DFT results

Task: estimate the LDA result for Al5BN3P3 in Cm (at 12 GPa).
Answer: atomic volume 11.7 A^3/atom

In the lab, unstrained Ta2O5 (Pmmm) shows a volume of 12.73 Å³/atom (diffraction).
Task: estimate the MACE-MPA-0 (machine-learned potential) result for orthorhombic Ta2O5 in Pmm2, #25 (-0.5% axial strain in the [100] direction) (remark: doubtful).
Answer: atomic volume 12.7 A^3/atom

Task: estimate the MACE-MPA-0 (machine-learned potential) result for Ta2NbN3 in Imm2.
Answer: atomic volume 11.4 A^3/atom

Q: What does MACE-MPA-0 (machine-learned potential) give for monoclinic In3GaP2As2 in Cm, #8?
A: The atomic volume is 26.6 A^3/atom.

Task: estimate the PBE result for Li2Ag3In3 in Cm.
Answer: atomic volume 19.3 A^3/atom

Q: What does PBEsol give for CuNiSe2 in P3m1?
A: The atomic volume is 18.0 A^3/atom.

Q: What does PBEsol give for trigonal In6P2As3Sb in P3m1, #156 (+2% isotropic strain within the (0001) plane)?
A: The atomic volume is 23.1 A^3/atom.

Q: What does PET-OMAD-S (machine-learned potential) give for Rb2HgF4 in I4/mmm (at 1.5 GPa)?
A: The atomic volume is 19.7 A^3/atom.

Q: What does SevenNet-0 (machine-learned potential) give for tetragonal Li2BiNbO6 in P4/m, #83?
A: The atomic volume is 12.6 A^3/atom.

In the lab, Ru (P63/mmc) shows a volume of 13.55 Å³/atom (diffraction).
Task: estimate the PBE result for fcc Ru.
Answer: atomic volume 13.9 A^3/atom

Measurements on Mn (I-43m) find a volume of 12.21 Å³/atom (298 K, diffraction).
Q: What does PW91 give for cubic Mn in Im-3m, #229 (remark: not the ground state)?
A: The atomic volume is 10.9 A^3/atom.

Experimentally, unstrained BaTiO3 (Pm-3m) has a volume of 12.86 Å³/atom (diffraction).
Q: What does PET-MAD-S 1.6 (machine-learned potential) give for cubic BaTiO3 in Pm-3m (+1% uniaxial strain along [111])?
A: The atomic volume is 12.8 A^3/atom.

In the lab, unstrained WC (P-6m2) shows a volume of 10.32 Å³/atom (diffraction).
Task: estimate the rev-vdW-DF2 result for rhombohedral WC in R3m, #160 (-2.4% isotropic strain within the (0001) plane).
Answer: atomic volume 10.1 A^3/atom

Task: estimate the r2SCAN+D3(BJ) result for tetragonal Cu2ZnSnO4 in P4mm, #99 (under 4 GPa pressure).
Answer: atomic volume 12.4 A^3/atom

In the lab, unstrained GaAs (F-43m) shows a volume of 22.59 Å³/atom (diffraction).
Q: What does GFN1-xTB (tight binding) give for zinc-blende GaAs in F-43m (+4.5% uniaxial strain along [110])?
A: The atomic volume is 24.5 A^3/atom.

Measurements on unstrained PbI2 (P-3m1) find a volume of 41.79 Å³/atom (diffraction).
Q: What does PBE+D3(BJ) give for 2H-PbI2 (-2.4% isotropic strain within the (0001) plane)?
A: The atomic volume is 40.8 A^3/atom.

Task: estimate the r2SCAN+D3(BJ) result for hexagonal Sn3MoS8 in P-6m2, #187.
Answer: atomic volume 21.4 A^3/atom

Q: What does AM05 give for tetragonal GeSi5 in I-4m2, #119?
A: The atomic volume is 20.8 A^3/atom.

Task: estimate the PBE+D3(BJ) result for hexagonal MoVS4 in P-6m2, #187 (+1% axial strain in the [1-100] direction).
Answer: atomic volume 17.0 A^3/atom

Experimentally, unstrained ZrN (Fm-3m) has a volume of 11.99 Å³/atom (diffraction).
Task: estimate the PET-MAD-S 1.6 (machine-learned potential) result for hexagonal ZrN in P6_3/mmc, #194 (-1.5% isotropic strain within the (0001) plane).
Answer: atomic volume 11.7 A^3/atom

Task: estimate the PBE+D3(BJ) result for trigonal Ti2SSe2Te in P-3m1, #164.
Answer: atomic volume 21.4 A^3/atom

Task: estimate the MACE-MPA-0 (machine-learned potential) result for hexagonal AuS in P6_3mc, #186.
Answer: atomic volume 23.0 A^3/atom

In experiments on SnO2 (P42/mnm), the volume is 11.91 Å³/atom (diffraction).
Q: What does PBEsol give for anatase-type SnO2 in I4_1/amd, #141?
A: The atomic volume is 13.7 A^3/atom.

Q: What does revPBE give for monoclinic PdSeO4 in C2/c, #15?
A: The atomic volume is 16.9 A^3/atom.